Calculated properties

According to r2SCAN, YMn₂Ga₂C (P4/mmm, No. 123) (-1% strain applied along the [100] axis) has a calculated band-gap energy of 0.0 eV.

According to LDA, SrFI (P4/nmm, No. 129) has a formation energy per atom of -3.2 eV/atom.

According to PBEsol, ordered Ge₀.₁₂₅Si₀.₈₇₅C (F-43m, No. 216) (remark: without LO-TO splitting) has a highest optical phonon frequency at Γ of 820 1/cm.

At the rVV10 level, TiSeTe (C2/m, No. 12) shows a DOS near EF (about ±0.2 eV) of 0.375 states/eV per atom.

According to HSE06, purple gold (AuAl₂) has a mean atomic volume of 18 A^3/atom. When AuAl2 (Fm-3m) is measured, the volume is 18.00 Å³/atom (diffraction).

According to r2SCAN+SOC, KBa₂InBr₆ (R3, No. 146) has a calculated band-gap energy of 3.9 eV.

At the PBEsol level, CaLaSbTe (R3m, No. 160) (remark: doubtful: the gap is so narrow that the bands may be inverted) shows a hole conductivity effective mass (directional harmonic mean) of 0.457 m_e.

According to PET-OMAD-S (machine-learned potential), ordered AlP₀.₈Sb₀.₂ (R3m, No. 160) has an incompressibility of 74 GPa.

At the PBEsol level, LaCdSi₂ (P-3m1, No. 164) shows a DOS near EF (about ±0.2 eV) of 0.377 states/eV per atom, a modulus of rigidity (Hill average) of 26.90 GPa, an aggregate Young's modulus Y (VRH) of 72.02 GPa, an elastic modulus C11 of 128.1 GPa, an elastic modulus C12 of 51.29 GPa and an elastic modulus C13 of 51.97 GPa.

At the r2SCAN level, SrSc₂HfO₆ (R-3, No. 148) shows a formation energy per atom of -3.7 eV/atom.

At the HSE06 level, YCuMnGe₂ (I-4m2, No. 119) (+1.5% strain applied along the [110] axis) shows a DOS near EF (about ±0.2 eV) of 0.308 states/eV per atom, a spin polarization near EF of -45.68 %, a maximum atom-resolved spin moment of 4.080 Bohr magnetons, a strain energy Es of 1.572 meV per atom and a uniaxial stress (+ tensile, − compressive) of 1.853 GPa.

According to BEEF-vdW, GaAlB₃N₅ (R3m, No. 160) has a mean atomic volume of 8 A^3/atom.

At the r2SCAN level, KScTeSe (P1) (remark: doubtful) shows a conduction-band effective mass of 0.72 m_e.

At the PBEsol level, rhombohedral iron trifluoride (R-3c, No. 167) (remark: not the ground state) shows a mean atomic volume of 13 A^3/atom. In experiments on it, the volume is 12.98 Å³/atom (diffraction).

According to HSE06, Ga₂Al₂TeS₃Se₂ (P1, No. 1) has a lowest zone-center optical phonon frequency (negative if imaginary) of 61.60 1/cm.

At the r2SCAN+D3(BJ) level, SnTi₃S₈ (C2/m, No. 12) (remark: without LO-TO splitting) shows a highest optical phonon frequency at Γ of 397 1/cm.

At the r2SCAN level, Y₂Si (R-3m, No. 166) (remark: without LO-TO splitting) shows a highest optical phonon frequency at Γ of 268 1/cm.

At the CHGNet 0.3.0 (machine-learned potential) level, Mg₂LaHgP₃ (P6₃/mmc, No. 194) (+2.4% [11-20] uniaxial strain, lateral dimensions fixed) shows a strain energy Es of 4.208 meV per atom and a uniaxial stress (+ tensile, − compressive) of 2.306 GPa.

According to r2SCAN+rVV10, Ba₂Cu₂Cd₂S₅ (C2/m, No. 12) has a calculated smallest direct gap of 1.545 eV. In experiments on it, the band gap is 2.21 eV (UV-vis diffuse reflectance).

At the rMS-RPBEl level, tetragonal lead titanium oxide (+0.75% [001]/[100] shear strain) shows a calculated band-gap energy of 2.2 eV.

According to MACE-MPA-0 (machine-learned potential), B2AsN (P-4m2) (+0.5% biaxial strain in the (001) plane) (remark: doubtful: it relaxed to a cell whose proportions differ from the given one's by over 8%) has a lowest zone-center optical phonon frequency (negative if imaginary) of 314.2 1/cm.

According to GFN1-xTB (tight binding), GaAl2As3 (P3m1) (+1.6% biaxial strain in the (11-20) plane) has a mean atomic volume of 23 A^3/atom.

At the PET-OMat-S (machine-learned potential) level, NbIrNiAl (F-43m) (remark: without LO-TO splitting) shows a highest optical phonon frequency at Γ of 276 1/cm.

At the rev-vdW-DF2 level, SbBP2 (P3m1) shows a calculated band-gap energy of 0.0 eV.

At the PET-OMat-S (machine-learned potential) level, ordered Hf₂.₅Ti₀.₅Sn (I4/mmm, No. 139) shows an incompressibility of 105 GPa.

At the SCAN+rVV10 level, Mg₂LaPt₂ (I4/mmm, No. 139) shows a mean atomic volume of 21 A^3/atom.

At the rVV10 level, Bi₃AlSe₆ (R3m, No. 160) shows a mean atomic volume of 28 A^3/atom.

According to MACE-MPA-0 (machine-learned potential), KNaZn₃O₄ (Cm, No. 8) has a modulus of rigidity (Hill average) of 28.74 GPa, an aggregate Young's modulus Y (VRH) of 76.18 GPa, a νH of 0.325, a polycrystalline longitudinal sound velocity of 5.142 km s⁻¹, a polycrystalline shear wave velocity of 2.616 km s⁻¹ and a Debye temperature derived from elastic moduli of 360.8 K.

At the PBEsol level, ordered AlAs₀.₅Sb₀.₅ (P3m1, No. 156) ((0001)-plane biaxial strain: -1%) shows a strain energy Es of 2.235 meV per atom and an avg. in-plane stress (+ = tension) of -1.384 GPa.

At the LDA level, Pt₃In (Cmmm, No. 65) shows a DOS near EF (about ±0.2 eV) of 0.534 states/eV per atom and a mean Fermi velocity ⟨vF⟩ of 4.368 10⁵ m/s.

According to PBEsol, SrLa₂PbO₆ (R-3, No. 148) (remark: without LO-TO splitting) has a highest optical phonon frequency at Γ of 544 1/cm.

According to PBEsol, Ca₂CrMoO₈ (I-4m2, No. 119) has a total (electronic + ionic) dielectric constant of 9.